With r²SCAN, we obtain for LaEr2S3F3 (P4/nmm) a volume per atom of 16.8 Å³/atom.

In experiments on CdSO4 (Pmn21), the volume is 12.12 Å³/atom (diffraction). Calculations on tetragonal CdSO₄ (I4̄, #82) with r²SCAN yield a volume per atom of 14.6 Å³/atom.

With r2SCAN+rVV10, we obtain for rhombohedral bismuth magnesium sulfide (Bi₂MgS₄) (R3̄m, #166) a volume per atom of 23.8 Å³/atom.

With r2SCAN+rVV10, we obtain for tetragonal KAcSbH (P4/nmm, #129) a volume per atom of 30.8 Å³/atom.

Calculations on monoclinic PbGeS₂ (P2₁, #4) with r2SCAN+rVV10 yield a volume per atom of 24.1 Å³/atom.

Calculations on cubic Ca₄B₆O₁₃ (I4̄3m, #217) with r²SCAN yield a volume per atom of 10.7 Å³/atom.

Calculations on cubic sodium ruthenium zinc hydride (Na₂RuZnH₆) (Fm3̄m, #225) with r²SCAN yield a volume per atom of 8.9 Å³/atom.

Calculations on LaYAc2O6 (P21/c) with r²SCAN yield a volume per atom of 17.1 Å³/atom.

Experimentally, LiMgPtSn (F-43m) has a volume of 16.36 Å³/atom (diffraction). With r²SCAN, we obtain for cubic LiMgPtSn intermetallic (F4̄3m, #216) a volume per atom of 16.7 Å³/atom.

Measurements on Ba3(AsO4)2 (R-3m) find a volume of 15.63 Å³/atom (diffraction). With r²SCAN, we obtain for rhombohedral Ba₃(AsO₄)₂ (R3̄m, #166) a volume per atom of 15.8 Å³/atom.

Calculations on SmNiBi2 (P21/m) with r²SCAN yield a volume per atom of 24.8 Å³/atom.

Calculations on monoclinic lithium thallium chloride (LiTl₃Cl₆) (P2₁/c, #14) with r2SCAN+rVV10 yield a volume per atom of 25.6 Å³/atom.

With r²SCAN, we obtain for trigonal Zr₃Ni₄Sn₃ intermetallic (P3m1, #156) a volume per atom of 17.6 Å³/atom.

With PBE, we obtain for CeHf2W6 (P-3m1) (no spin) a volume per atom of 19.1 Å³/atom.

Calculations on hexagonal actinium gallium germanide (AcGaGe) (P6/mmm, #191) with r²SCAN yield a volume per atom of 25.9 Å³/atom.

With r2SCAN+rVV10, we obtain for tetragonal PaGeSe (I4/mmm, #139) a volume per atom of 21.8 Å³/atom.

With r²SCAN, we obtain for tetragonal Ru₂AuAl₃ intermetallic (P4/mmm, #123) a volume per atom of 14.0 Å³/atom.

With r²SCAN, we obtain for monoclinic platinum boride (Pt₃B) (Cm, #8) a volume per atom of 13.6 Å³/atom.

Calculations on trigonal K₂NaTlV₂O₆F₂ (P3̄m1, #164) with r²SCAN yield a volume per atom of 16.4 Å³/atom.

Calculations on trigonal Au₆In₃Pb intermetallic (P3̄m1, #164) with r²SCAN yield a volume per atom of 22.1 Å³/atom.

Calculations on tetragonal erbium iron silicide (ErFe₂Si₂) (I4/mmm, #139) with r²SCAN yield a volume per atom of 15.3 Å³/atom.

With r²SCAN, we obtain for orthorhombic AcIrGaSn₂ intermetallic (Cmcm, #63) a volume per atom of 24.0 Å³/atom.

With r²SCAN, we obtain for trigonal Li₄Be₂CO₂ (P3̄m1, #164) a volume per atom of 7.5 Å³/atom.

With r²SCAN, we obtain for rhombohedral titanium tungsten aluminum carbide (Ti₂W₄Al₂C₅) (R3m, #160) a volume per atom of 11.6 Å³/atom.